Within DFT-HSE06, orthorhombic silver thiocyanate (Pnnm) is found to have a calculated Eg^dir of 3.55 eV and a calculated SOC-corrected band gap of 3.52 eV. Experimentally, AgSCN (C2/c) has a band gap of 3.4 eV (powder, nanostructure, diffuse reflectance).
Within DFT-HSE06, Cs2LiSb2Sc (Ibam) is found to have a calculated Eg^dir of 1.61 eV, a calculated SOC-corrected band gap of 1.52 eV and a calculated min. direct gap (incl. SOC) of 1.59 eV.
MgSe2Zn (P3m1) was studied in GW (G₀W₀@r2SCAN), where its calculated Eg^dir equals 3.33 eV, its Z_VBM equals 0.78, its Z_CBM equals 0.81, its calculated SOC-corrected band gap equals 3.21 eV and its calculated min. direct gap (incl. SOC) equals 3.21 eV.
NaAg2InCl6 (R3) was studied in r2SCAN+rVV10, where its calculated Eg^dir equals 2.47 eV.
BaBr6KLa (P-31c) was studied in r2SCAN+rVV10, where its calculated Eg^dir equals 4.41 eV.
Na3Ni2O6Ru (C2/m) was studied in DFT-HSE06, where its calculated Eg^dir equals 2.14 eV.
Within DFT-HSE06, C6H10O3 (P-1) is found to have a calculated Eg^dir of 3.88 eV and a calculated SOC-corrected band gap of 3.74 eV.
MnO6Sr2Te (P21/c) was studied in DFT-HSE06, where its calculated Eg^dir equals 2.57 eV and its calculated SOC-corrected band gap equals 2.58 eV.
PaBr5 (P21/c) was studied in DFT-HSE06, where its calculated Eg^dir equals 3.08 eV, its calculated SOC-corrected band gap equals 2.91 eV and its calculated min. direct gap (incl. SOC) equals 2.93 eV.
Ce2CsS8U (P-1) was studied in r2SCAN+rVV10, where its calculated Eg^dir equals 0.55 eV and its calculated SOC-corrected band gap equals 0.36 eV.
monoclinic NiP2 (C2/c) was studied in DFT-HSE06, where its calculated Eg^dir equals 1.50 eV and its calculated SOC-corrected band gap equals 1.20 eV. In experiments on it, the optical gap is 0.73 eV (298 K) and the optical gap is 0.73 eV (300 K, direct).
BiBrCl2 (Cm) was studied in DFT-HSE06, where its calculated Eg^dir equals 3.89 eV, its calculated SOC-corrected band gap equals 2.86 eV and its calculated min. direct gap (incl. SOC) equals 2.96 eV.
Within DFT-HSE06, Rh5S8Zn (F-43m) is found to have a calculated Eg^dir of 1.25 eV.
C8H16N2O2S2 (P21/c) was studied in DFT-HSE06, where its calculated Eg^dir equals 2.94 eV and its calculated SOC-corrected band gap equals 2.94 eV.
Within DFT-HSE06, AlTaVO6 (P42nm) is found to have a calculated Eg^dir of 3.19 eV and a calculated SOC-corrected band gap of 3.09 eV.
Within GW (G₀W₀@r2SCAN), langasite-type Ge2La3O14SbZn3 is found to have a calculated Eg^dir of 5.51 eV, a Z_VBM of 0.78, a Z_CBM of 0.84, a calculated SOC-corrected band gap of 5.44 eV and a calculated min. direct gap (incl. SOC) of 5.51 eV.
BClEu2N2 (R-3m) was studied in DFT-HSE06, where its calculated Eg^dir equals 1.78 eV.
Within DFT-HSE06, CeO2TeY (I4mm) is found to have a calculated Eg^dir of 2.55 eV.
KS4SiTm (P21) was studied in DFT-HSE06 (remark: 4f levels left out), where its calculated Eg^dir equals 4.00 eV.
CsYBe2F8 (R32) was studied in DFT-HSE06, where its calculated Eg^dir equals 8.93 eV and its calculated SOC-corrected band gap equals 8.83 eV.
C21H15NS (P-1) was studied in DFT-HSE06, where its calculated Eg^dir equals 2.94 eV and its calculated SOC-corrected band gap equals 2.89 eV.
C14H18Cl2N2S2 (P21/c) was studied in DFT-HSE06, where its calculated Eg^dir equals 3.25 eV and its calculated SOC-corrected band gap equals 3.19 eV.
Within DFT-HSE06, Gd3O12Sb5 (I-43m) is found to have a calculated Eg^dir of 4.27 eV and a calculated SOC-corrected band gap of 4.23 eV.
AmBa2O6Ta (R-3) was studied in DFT-HSE06, where its calculated Eg^dir equals 3.25 eV.